1. La2Pb3 (P-1): DFT (r2SCAN) net magnetic moment μ 0.00 μB/atom
2. Ti2ZnN MAX phase: the RPA on formation and cohesion (on r²SCAN's orbitals) (remark: from hcp Ti) RPA formation energy -1.03 eV/atom
3. Fe4CoAl5 (#123), (110) slab: DFT (r2SCAN) WF 4.60 eV
4. ε-Co (#213): DFT (r2SCAN) net magnetic moment μ 1.81 μB/atom; vs expt.: Co (hcp, P63/mmc): saturation moment per atom = 1.715 μB (0 K)
5. LaFe2Si2 (I4/mmm): DFT-PBEsol incompressibility 127 GPa
6. K2HoWO4(PO4) (Ibca): hybrid DFT (HSE06) (remark: 4f levels left out) calculated band gap 6.20 eV
7. Ti3Bi (Cmcm), no spin: DFT (r2SCAN) mean atomic volume 18.5 A^3/atom
8. Ca15CdAl24O52 (#160): DFT (r2SCAN) net magnetic moment μ 0.00 μB/atom
9. Y2PI2 (#166), (0001) slab: r²SCAN+D4 γ_surf 0.09 J/m^2
10. ordered SnTe0.75Se0.25 (#13): r²SCAN+rVV10 incompressibility 41 GPa
11. Li6AuIn (R-3m): r²SCAN+rVV10 (remark: 55% if the elements aren't told apart) relative area of the most exposed facet family in the Wulff construction 44 %
12. perovskite NdGaO3: hybrid DFT (HSE06) (remark: 4f levels left out) calculated smallest valence-to-conduction band separation at the same k-point 5.67 eV, bandgap calculated with spin–orbit coupling (SOC) 5.60 eV; vs expt.: smallest direct gap = 6.29 eV (generalized ellipsometry), band gap = 3.8 eV (single crystal)
13. Ba2ZnO3 (#15): hybrid DFT (HSE06) calculated band gap 4.46 eV
14. CaFe2O(AsO4)2 (#62): r²SCAN+U G 40 GPa, Young's modulus of elasticity 102 GPa
15. K2AgAs (#63): r²SCANh mean atomic volume 29.8 A^3/atom; vs expt.: K2AgAs (C2221): volume = 29.86 Å³/atom (diffraction)
16. ordered ZnSn0.5Si0.5P2 (#82), aluminum interstitial: the study of a defect (r²SCAN, against HSE06's band edges) defect formation enthalpy at mid-gap E_F under the growth conditions most favourable to the defect 3.83 eV, energy to form the interstitial from its elemental reservoir at a mid-gap Fermi level 2.82 eV